r²SCAN run on Cd4BeSe2Te3 in Imm2 (remark: without LO-TO splitting) finished: highest zone-center phonon = 431 cm⁻¹
PET-OMAD-S (machine-learned potential) run on PtLaP in #187 (remark: without LO-TO splitting) finished: highest zone-center phonon = 278 cm⁻¹
HISS run on ZrRu3Si2 in P6/mmm (remark: without LO-TO splitting) finished: highest zone-center phonon = 501 cm⁻¹
HSE run on CdSr2Ba in #139 (remark: without LO-TO splitting) finished: highest zone-center phonon = 99 cm⁻¹
LDA run on RhMnTiGe in #216, under biaxial strain of -1.6% in the (001) plane (remark: without LO-TO splitting) finished: highest zone-center phonon = 284 cm⁻¹
PET-OMat-S+D3(BJ) (machine-learned potential) run on InZn2AgSe4 in #121 (remark: without LO-TO splitting) finished: highest zone-center phonon = 219 cm⁻¹
GGA-PBEsol run on cubic ZnTe (remark: without LO-TO splitting) finished: highest zone-center phonon = 181 cm⁻¹; vs expt.: highest zone-centre phonon = 177 cm⁻¹ (zinc blende, single crystal, 300 K, off-resonance Raman)
PET-OMat-S (machine-learned potential) run on ScPt2Sn in P4/mmm (remark: without LO-TO splitting) finished: highest zone-center phonon = 203 cm⁻¹
r²SCAN run on ordered AlSb0.75As0.25 in #166 (remark: without LO-TO splitting) finished: highest zone-center phonon = 282 cm⁻¹
GGA-PBEsol run on GaCuC4N4 in #215, uniaxial [111] strain of +1.5% (remark: without LO-TO splitting) finished: highest zone-center phonon = 2236 cm⁻¹
PET-OMat-S (machine-learned potential) run on Al2CuTi in #119 (remark: without LO-TO splitting) finished: highest zone-center phonon = 353 cm⁻¹
GGA-PBEsol run on In6PSb5 in #21, at p = 0.5 GPa (remark: without LO-TO splitting) finished: highest zone-center phonon = 289 cm⁻¹
GGA-PBEsol run on Bi2Ru3Ti2 in #160, same cell size and shape as Ti2Ru3Sb2 (remark: without LO-TO splitting) finished: highest zone-center phonon = 263 cm⁻¹
r2SCAN+D3(BJ) run on PtHf3Se6Te2 in #10 (remark: without LO-TO splitting) finished: highest zone-center phonon = 225 cm⁻¹
GGA-PBEsol run on NaS in #12 (remark: without LO-TO splitting) finished: highest zone-center phonon = 470 cm⁻¹; vs expt.: NaS (P63/mmc): highest zone-centre phonon = 450 cm⁻¹ (powder, Raman)
GGA-PBEsol run on BeLiSb in #186 (remark: without LO-TO splitting) finished: highest zone-center phonon = 462 cm⁻¹